Computed values

BEEF-vdW predicts that orthorhombic GaAl2B2N5 (Imm2) (remark: doubtful: it includes the strain energy of another functional's geometry) has a formation energy of -0.8 eV per atom.
HSE gives orthorhombic Ti2MoWGe4Si4 (C222) a bulk modulus of 162 GPa.
r2SCAN+SOC predicts that TaNb3Mo4 (Pmmm) (+0.8% uniaxial strain along [010]) has a calculated band gap of 0.0 eV.
PET-OMat-S (machine-learned potential) gives CaHfN2 (P4/nmm) a formation energy of -1.5 eV per atom.
r²SCAN gives HfZrW2V4Ge4 (I4mm) a lowest optical phonon at the zone centre (negative if imaginary) of 78.24 cm⁻¹.
r2SCAN+D3(BJ) gives 3R-WSe2 (R3m) (remark: without LO-TO splitting) a highest zone-center phonon of 309 cm⁻¹. Experiment gives WSe2 (P63/mmc) a highest zone-centre phonon of 310 cm⁻¹ (resonant Raman scattering).
HSE gives rhombohedral TiSiC2 (R3m) ((0001)-plane biaxial strain: +2%) a volume of 12 Å³ per atom.
GGA-PBEsol gives tetragonal Pt2PdGa (P4/mmm) a volume of 15 Å³ per atom.